Simulation summary

Formula, Symmetry, Case, expt., Method, Remark, Result
ordered Hf₀.₅Ti₀.₅Si₂, "Amm2, no. 38", "Zr dopant on a Hf site (Zr_Hf), 1 in 9", -, DFT-r2SCAN, -, substitution energy E_sub -0.27 eV
ordered Cu₂Sb₀.₅As₀.₅, "P4mm, no. 99", "Ge dopant on an As site (Ge_As), under +2.25% of biaxial strain in the (001) plane, 1 in 4", -, DFT-PBE, -, lattice parameter a 4.022 angstrom; c-axis length 5.928 angstrom; avg. dopant–NN distance (9 neighbors) 2.697 angstrom; relative change in volume per atom -0.029 %
wurtzite GaN, P63mc, "(10-10) surface, 11.0 Å film", -, DFT-PBEsol, -, specific surface energy 1.78 J/m^2
Sc₄C₃N, "Pm-3m, no. 221", -, -, DFT-PBEsol, -, bulk modulus B 174 GPa
MoN, "P6₃/mmc, no. 194", "neutral N vacancy (V_N), 32-atom cell", -, DFT (LDA), -, DOS within ~0.4 eV of E_F 0.410 states/eV per atom
FeCo2Ni, P4/mmm, "(110) surface, 3.5 Å film", -, DFT (LDA), doubtful: it includes the strain energy of another functional's geometry, specific surface energy 3.26 J/m^2
PbTe, "P6₃/mmc, no. 194", "(010) surface, 3.9 Å film", "PbTe (cubic, Fm-3m): work function 5 eV (298 K)", DFT-PBEsol, -, work function 4.43 eV
Fe, "Fm-3m, no. 225", -, volume 11.58 Å³/atom (diffraction), vdW-DF-cx, doubtful, mean atomic volume 10.0 Å³/atom
NbWO₄, "I-4m2, no. 119", "(100) surface, 4.0 Å film", -, DFT-PBE, -, DOS within ~0.2 eV of E_F 0.449 states/eV per atom
NiCu₂Al₄, "R3m, no. 160", "neutral antisite Ni on the Al sublattice (Ni_Al) (site 2 of 4), 28-atom cell, from the pure elements", -, DFT-PBE, -, defect formation enthalpy ΔH_f -0.80 eV
TlInGeCl₃I₃, "R3m, no. 160", -, -, DFT (LDA), -, calculated electronic band gap 0.00 eV
ordered Hg₀.₅Cd₀.₅S₀.₅Te₀.₅, "R3m, no. 160", "(11-20) surface, 4.4 Å film", -, PET-MAD-S 1.6+D3(BJ) (machine-learned potential), -, specific surface energy 0.30 J/m^2